SCAN gives orthorhombic Ge2Si [Pmn2_1, no. 31] (remark: doubtful: it includes the strain energy of another functional's geometry) a formation energy from the elements of 0.03 eV/atom.

DFT-LDA gives a sheet of GeBi2Te4 [R3m] (1 layer) a formation energy from the elements of -0.12 eV/atom.

rev-vdW-DF2 predicts that rhombohedral CdSnS2 [R3m, no. 160] has a formation energy from the elements of -0.41 eV/atom.

PET-MAD-S 1.6 (machine-learned potential) predicts that hexagonal CaMg4Y [P-6m2, no. 187] has a formation energy from the elements of -0.13 eV/atom.

DFT-LDA gives monoclinic ordered MoS1.5Se0.5 [Pm, no. 6] (remark: doubtful: it includes the strain energy of another functional's geometry) a formation energy from the elements of -1.00 eV/atom.

DFT (PBEsol) gives rhombohedral ordered K0.25Li0.75NbO3 [R3, no. 146] a formation energy from the elements of -2.60 eV/atom.

DFT (PBE) gives monoclinic ordered NbPSe0.25S0.75 [C2, no. 5] (remark: doubtful: it includes the strain energy of another functional's geometry) a formation energy from the elements of -0.77 eV/atom.

DFT (PBE) gives tetragonal Ca2Pb3Sn3 [P-4m2, no. 115] a formation energy from the elements of -0.35 eV/atom.

RPBE predicts that trigonal Ta2NbN3 [P3, no. 143] (remark: doubtful: it includes the strain energy of another functional's geometry) has a formation energy from the elements of -1.01 eV/atom.

r2SCAN+rVV10 gives hexagonal HfWN2 [P-6m2, no. 187] (remark: doubtful: it includes the strain energy of another functional's geometry) a formation energy from the elements of -1.14 eV/atom.

DFT (PBEsol) predicts that MgO has a formation energy from the elements of -2.77 eV/atom. Experimentally, it has a formation enthalpy of -601.7 kJ/mol (periclase, 298 K, coarse crystals).

r2SCAN meta-GGA predicts that cubic Fe2HfO4 [Fd-3m, no. 227] (remark: doubtful: it includes the strain energy of another functional's geometry) has a formation energy from the elements of -2.25 eV/atom.

PBE+D3(BJ) predicts that rhombohedral ordered Ga0.4Al0.6As0.8Sb0.2 [R3m, no. 160] (remark: doubtful: it includes the strain energy of another functional's geometry) has a formation energy from the elements of -0.29 eV/atom.

DFT (PBE) gives orthorhombic Zr2NbN3 [Immm, no. 71] a formation energy from the elements of -1.51 eV/atom.

PBE+D3(BJ) gives monoclinic ordered Hf0.5Zr0.5I4 [P2, no. 3] a formation energy from the elements of -1.24 eV/atom.

DFT (PBEsol) predicts that trigonal ordered In0.75Ga0.25As [P3m1, no. 156] has a formation energy from the elements of -0.19 eV/atom.

MACE-MPA-0 (machine-learned potential) gives orthorhombic Ta2W2CN3 [Fmm2, no. 42] a formation energy from the elements of -0.56 eV/atom.

DFT (PBEsol) gives CaMg2Ni3H9 [P-3m1] a formation energy from the elements of -0.35 eV/atom.

PET-OMat-S (machine-learned potential) gives L12 FeCu3 (remark: not the ground state) a formation energy from the elements of 0.20 eV/atom.

PET-MAD-S 1.6+D3(BJ) (machine-learned potential) gives a freestanding sheet of hexagonal ordered In0.5Ga0.5S [P6_3mc, no. 186] (1 layer) a formation energy from the elements of -0.71 eV/atom.

revTPSS gives monoclinic ordered BiSbTe1.5Se1.5 [Pm, no. 6] (remark: doubtful: it includes the strain energy of another functional's geometry) a formation energy from the elements of -0.25 eV/atom.

MACE-MPA-0+D3(BJ) (machine-learned potential) gives tetragonal KLaTi2O6 [I-42m, no. 121] a formation energy from the elements of -3.25 eV/atom.

PBE+D3(BJ) gives beta-Li3PO4 (remark: doubtful: it includes the strain energy of another functional's geometry) a formation energy from the elements of -2.47 eV/atom. In experiments on it, the formation enthalpy is -2096 kJ/mol (powder, 298.15 K, evaluated thermochemical data).

DFT (PBE) predicts that HfSnSi2O8 [Imm2] (remark: doubtful: it includes the strain energy of another functional's geometry) has a formation energy from the elements of -2.40 eV/atom.

DFT (PBE) predicts that orthorhombic RuZnB4 [Pmm2, no. 25] has a formation energy from the elements of 0.19 eV/atom.

DFT-LDA gives orthorhombic Ge2N2O [Cmc2_1, no. 36] a formation energy from the elements of -0.81 eV/atom.

r2SCAN meta-GGA predicts that monoclinic AgAlW2O8 [P2/c, no. 13] has a formation energy from the elements of -2.27 eV/atom.

DFT (PBEsol) gives cuprite-type Ag2O a formation energy from the elements of -0.04 eV/atom. Measurements on it find a formation enthalpy of -31.05 kJ/mol (298.15 K).

PBE+D3(BJ) gives Lu4MgHgS8 [F-43m] a formation energy from the elements of -1.86 eV/atom.

DFT-LDA predicts that tetragonal NbP [I4_1md, no. 109] has a formation energy from the elements of -1.13 eV/atom.

DFT (PBE) gives theta-TaN [P-6m2] a formation energy from the elements of -1.13 eV/atom. In the lab, TaN (hexagonal) shows a formation enthalpy of -251 kJ/mol (298 K).

DFT (PBE) predicts that monoclinic Ga4PNAs2 [Pm, no. 6] has a formation energy from the elements of -0.18 eV/atom.